DFT results

SC16 GaAs, pressurized to 4 GPa
functional: GFN1-xTB (tight binding)
remark: without LO-TO splitting
highest-frequency Γ mode without LO–TO splitting: 244 cm^-1
experiment: GaAs (F-43m) at ambient pressure: highest zone-centre phonon = 269 cm⁻¹ (far-infrared ellipsometry)

TiSnS$_{4}$, isolated sheet
functional: GGA-PBE
lattice parameter a: 3.552 angstrom
b-axis length: 6.306 angstrom
mean distance to the closest neighbouring atom: 2.485 angstrom
thickness d from the bottommost to the topmost atom: 2.902 angstrom

defect chalcopyrite HgAl$_{2}$Te$_{4}$
functional: GGA-PBEsol
hole effective mass (harmonic mean over directions): 0.237 m0

RuCo$_{2}$NiSi$_{8}$ in Cm, under +6.75% shear between [001] and [010]
functional: r2SCAN meta-GGA
mean distance to the closest neighbouring atom: 2.299 angstrom
smallest first-neighbour distance of ruthenium: 2.390 angstrom
maximum distance from Ru to its first-shell neighbors: 2.441 angstrom

NbZrSn2O8 in P-4m2
functional: optB88-vdW
remark: doubtful: it includes the strain energy of another functional's geometry
E$_{form}$: -2.55 eV per atom

Co2CuAl2 in R-3m, -2.4% biaxial strain in the (0001) plane
functional: EAM (force field)
mean atomic volume: 12.9 Å³ per atom

MnCoPt$_{3}$Pd$_{3}$ in P$\bar{4}$m2
functional: WC
electronic density of states near the Fermi level (within about 0.2 eV): 1.212 states/eV per atom
DOS spin polarization near E$_{F}$: -26.43 %
largest single-site spin moment (m$_{max}$): 3.853 μB

Li$_{2}$AuP in P6$_{3}$/mmc, (0001) plane strained biaxially by +2.4%, remaining dimensions unchanged
functional: GGA-PBEsol
electronic density of states near the Fermi level (within about 0.2 eV): 0.074 states/eV per atom
energy relative to the unstrained structure: 12.17 meV atom⁻¹
average of the two in-plane principal stresses (tension taken as positive): 5.056 GPa

VMoC in P3m1, ε$_{biax}$ = +1% in the (11$\bar{2}$0) plane
functional: GGA-PBE
mean atomic volume: 11.9 Å³ per atom

TiCoGa$_{5}$ in P4/mmm, +1% strain applied along the [001] axis
functional: PET-OMAD-S (machine-learned potential)
mean atomic volume: 14.8 Å³ per atom

Zn$_{2}$SeTe in Pm
functional: r2SCAN meta-GGA
calculated bandgap energy: 1.50 eV
experiment: ZnSe0.5Te0.5 (alloy, F-43m): band gap = 2.12 eV

WTi$_{2}$ in I4/mmm, ε$_{biax}$ = -1.5% in the (001) plane
functional: GGA-PBEsol
calculated bandgap energy: 0.00 eV